Calculated properties

Crystal  Symmetry  Case  Theory  Remark  Result  measured
CdZn<sub>2</sub>Bi<sub>2</sub>  P-3m1  -  GGA-PBEsol  -  formation energy 0.1 eV/atom  -
WFePt<sub>2</sub>  P4/mmm  -  EAM (force field)  -  bulk modulus 197 GPa  -
Hf4AgHgN2  P-3m1  2 + 2 superlattice  LDA+SOC  doubtful: it includes the strain energy of another functional's geometry  formation energy -1.2 eV/atom  -
MoWB  P4/mbm  1/1 SL  HSE  -  formation energy -0.3 eV/atom  -
Ni<sub>6</sub>SiGe  R-3m  2/2 SL  MACE-MPA-0 (machine-learned potential)  -  volume 11 Å³/atom  -
barium acetylide  C2/m  -  PET-OMat-S+D3(BJ) (machine-learned potential)  -  formation energy 0.0 eV/atom  BaC2 (I4/mmm): formation enthalpy -17.7 kcal/mol (298 K)
Sc<sub>3</sub>Ru<sub>2</sub>Co  Cmmm  -  GGA-PBEsol  -  volume 15 Å³/atom  -
FeB-type titanium monoboride  -  -  PBEsol+DMFT  -  largest lasting moment of a d shell in the paramagnet 0.078 μB; largest instantaneous moment of a d shell 1.575 μB; mass enhancement of the quasiparticles 1.143  -
HfTiO  P2/c  2/2 SL  BEEF-vdW  -  calculated band gap 0.0 eV  -
VWBC  Pmn2<sub>1</sub>  1/1 SL  r2SCAN-L  -  density of states within about 0.4 eV of the Fermi level 0.325 states/eV per atom  -
CoPdMn<sub>2</sub>  R-3m  -  vdW-DF-cx  -  net magnetic moment 1.9 μB/atom  -
ZrTiSi  P4/nmm  1/1 SL  GGA-PBEsol  -  density of states within about 0.4 eV of the Fermi level 0.800 states/eV per atom; shear modulus (Hill average) 49.08 GPa; Young's modulus (Hill average) 130.1 GPa; elastic constant C11 150.0 GPa; elastic constant C12 124.9 GPa; elastic constant C13 71.91 GPa  -
Pt<sub>2</sub>Co<sub>3</sub>Cu<sub>3</sub>  R-3m  2/2 SL  GGA-PBEsol  -  formation energy -0.1 eV/atom  -
NbW3  Immm  -  GGA-PBEsol  -  density of states within about 0.4 eV of the Fermi level 0.417 states/eV per atom; shear modulus (Hill average) 129.2 GPa; Young's modulus (Hill average) 336.9 GPa; Poisson's ratio (Hill average) 0.304; longitudinal speed of sound in a polycrystal 5.246 km/s; transverse speed of sound in a polycrystal 2.785 km/s  -
Co<sub>8</sub>FeAg  P2/m  1/1 SL  PBEsol+DMFT  -  largest lasting moment of a d shell in the paramagnet 2.261 μB; largest instantaneous moment of a d shell 2.589 μB  -
CsCl-type RuSi  Pm-3m  -  r²SCAN  -  calculated band gap 0.0 eV  RuSi (P213): band gap 0.31 eV (activated resistivity)
gadolinium orthoarsenate  I4<sub>1</sub>/amd  -  r²SCAN  -  formation energy -2.6 eV/atom  -
Zr<sub>2</sub>Pd<sub>4</sub>ZnGa  P-3m1  1/1 SL  PET-OMAD-S (machine-learned potential)  -  bulk modulus 146 GPa  -
Mg<sub>3</sub>ZnSe<sub>2</sub>S<sub>2</sub>  Cmm2  1/1 SL  HSE  -  calculated band gap 3.5 eV  -
Zn<sub>2</sub>SnGeAs<sub>4</sub>  I-4  1/1 SL  HSE  doubtful: a label or description may not fit the structure that was computed  density 5.360 g/cm³; mean distance to the nearest neighbour 2.475 Å; lattice constant a 5.787 Å; lattice constant c 11.50 Å; mean distance from Sn to its 4 nearest neighbours 2.606 Å; mean distance from Ge to its 4 nearest neighbours 2.448 Å  -
Hf<sub>2</sub>Ru<sub>2</sub>SiGe  P-6m2  1/1 SL  optB88-vdW  -  density of states within about 0.4 eV of the Fermi level 0.689 states/eV per atom  -
Nb<sub>2</sub>IrPtSi<sub>2</sub>  P2<sub>1</sub>/c  2/2 SL  HSE  -  volume 15 Å³/atom  -
SrZn<sub>2</sub>Bi<sub>2</sub>  I4/mmm  -  HSE  doubtful: it includes the strain energy of another functional's geometry  formation energy -0.3 eV/atom  -
Cr<sub>2</sub>Co<sub>2</sub>SiGe  P-6m2  1/1 SL  LAK  doubtful: it includes the strain energy of another functional's geometry  formation energy 0.1 eV/atom  -